Calculated properties

Within GW (G0W0@PBE), Cu2O [Pn-3m] (+3% uniaxial strain along [111], other dimensions held) is found to have a calculated direct band gap of 1.141 eV. Experimentally, unstrained Cu2O (Pn-3m) has a band gap of 2.1 eV (298 K).
Within WC, cubic Mg<sub>2</sub>Sn is found to have an atomic volume of 25.5 A^3/atom. Experiment gives it a volume of 25.80 Å³/atom (diffraction).
Within PBE+D3(BJ), ordered Ge<sub>1.5</sub>Si<sub>1.5</sub>N<sub>4</sub> [R-3m] (remark: doubtful: it includes the strain energy of another functional's geometry) is found to have a ΔE<sub>f</sub> of -0.73 eV per atom.
A freestanding sheet of GeP (both in-plane lattice constants changed by -1.2%) was studied in HSE06@PBE, where its calculated direct band gap equals 2.410 eV.
Within LDA, MgLa<sub>2</sub>S<sub>4</sub> [Fd-3m] (at p = 1.5 GPa) is found to have an atomic volume of 26.6 A^3/atom.
Mg<sub>2</sub>Cd<sub>2</sub>CaZnSe<sub>6</sub> [Cm] was studied in r2SCAN+D3(BJ)-ATM, where its harmonic mean of the directional hole effective masses equals 0.586 m_e.
Within PBE, Pt8GeSi7 [Pm] (+1.2% biaxial strain in the (001) plane) is found to have an atomic volume of 15.8 A^3/atom.
Within PBE, CdZnSe2 [P3m1] (remark: without LO-TO splitting) is found to have an ω<sub>max</sub>(Γ) of 195 1/cm.
Within PBE, CsBi2 [Fd-3m] (remark: doubtful) is found to have a DOS near E<sub>F</sub> (about ±0.2 eV) of 0.724 states/eV per atom.
ordered InP<sub>0.375</sub>As<sub>0.625</sub> [Amm2] was studied in PET-OMat-S (machine-learned potential), where its incompressibility equals 52 GPa.
Within rVV10, NbSnTe<sub>4</sub> [P3m1] is found to have a density of 6.370 g/cm^3, a mean NN distance of 2.933 Å, a unit cell dimension a of 3.967 Å, a c-axis length of 13.81 Å and a Nb-site bond length averaged over the 6 nearest neighbours of 2.887 Å.
VW2MoS8 [P-6m2] (on the lattice of NbW2MoS8) was studied in PBE+D3(BJ), where its DOS near E<sub>F</sub> (about ±0.4 eV) equals 0.151 states/eV per atom, its spin polarization around the Fermi energy equals -25.45 % and its maximum spin magnetic moment on a single atom equals 0.761 μ_B.